Calculated properties

Calculations on CsCl-type IrLu with vdW-DF3-opt2 yield a volume of 18.5 Å³ per atom. When it is measured, the volume is 18.46 Å³/atom (diffraction).